Computed values

| Formula | Space group | System | Theory | Volume [Å³/atom] | lab value |
|---|---|---|---|---|---|
| orthorhombic carbon dioxide (CO<sub>2</sub>) | Pbcn, No. 60 | - | rVV10 | 14.2 | CO2 (Pa-3): volume = 14.82 Å³/atom (150 K, diffraction) |
| rhombohedral PbLaBiZrO<sub>6</sub> | R3, No. 146 | - | SevenNet-0 (machine-learned potential) | 16.5 | - |
| hexagonal UCuSn | P6<sub>3</sub>/mmc, No. 194 | +1% biaxial strain in the (0001) plane | r²SCAN | 20.4 | - |
| rhombohedral magnesia (MgO) | R3m, No. 160 | - | r²SCAN | 11.8 | MgO (Fm-3m): volume = 9.35 Å³/atom (300 K, diffraction) |